Computed values

| crystal | space group | method | mean atomic volume [Å^3/atom] | experiment |
|---|---|---|---|---|
| LiCu2Ge | Fm-3m | GGA-PBEsol | 12.2 | volume = 12.78 Å³/atom (diffraction) |
| BiMgF6 | R-3 | r²SCAN | 14.2 | - |
| Sr2Ni | Pnma | r2SCAN+rVV10 | 36.3 | - |
| Th4AlGe | I422 | r2SCAN+rVV10 | 27.7 | - |
| Sc6TcBi2 | P-62m | r²SCAN | 23.4 | - |
| Zr3GeO8 | I-42m | r2SCANh | 10.9 | volume = 10.91 Å³/atom (diffraction) |
| Ga2As2Te5 | C2/m | r2SCAN+rVV10 | 28.3 | - |
| SbF3 | Ama2 | r2SCAN+D4 | 15.9 | volume = 16.76 Å³/atom (diffraction) |
| MgCd4Te5 | I-4 | r2SCAN+rVV10 | 34.4 | - |
| La2Hf2O7 pyrochlore | - | r2SCAN0 | 14.1 | - |
| Au4SnO4 | P42/n | r²SCAN | 17.1 | - |
| Al2SnO5 | Cmcm | r2SCANh | 10.8 | - |
| Zr5Al3 | I4/mcm | r²SCAN | 20.7 | - |
| Zn3Ni3(AsO4)4 | P21/c | r2SCAN+U | 12.0 | - |
| alarsite (AlAsO4) | - | r²SCAN | 13.8 | volume = 13.66 Å³/atom (diffraction) |
| AlSe | P63/mmc | HSE06+D3 | 23.9 | - |
| eta-Mo3Fe3N | Fd-3m | r²SCAN | 12.4 | - |
| strontianite (SrCO3) | Pnma | r²SCAN | 12.9 | volume = 12.95 Å³/atom (diffraction) |
| Rh4ZnSi2 | I4/mmm | r²SCAN | 13.0 | - |
| Na2Pt(OH)6 | P-3 | r2SCAN+rVV10 | 8.7 | volume = 9.33 Å³/atom (diffraction) |
| perovskite CaSnO3 | - | r2SCANh | 12.3 | volume = 12.42 Å³/atom (diffraction) |
| Pb2As3O6Br | P2_1/m | r2SCAN+rVV10 | 18.5 | - |
| Dy2MgTiO6 | P21/c | r²SCAN | 11.2 | - |
| SrAs2O6 | P-31m | GGA-PBEsol | 12.5 | - |
| RbLa2Ti2TaO10 | P4mm | r²SCAN | 14.2 | - |
| PtIrTe3 | R-3m | vdW-DF3-opt2 | 23.8 | - |
| CaMg2Bi2 | P-3m1 | r2SCAN+rVV10 | 29.6 | volume = 29.76 Å³/atom (diffraction) |
| PbTe2 | P-3m1 | optB86b-vdW | 33.1 | - |
| PaIn | P-6m2 | r²SCAN | 24.7 | - |
| Sr2LuBiO6 | P2_1/c | HSE06 | 14.4 | - |
| Sr5Si7 | P-62m | r2SCAN+rVV10 | 25.2 | - |
| HgCd4Se5 | R3m | r2SCAN+rVV10 | 28.5 | - |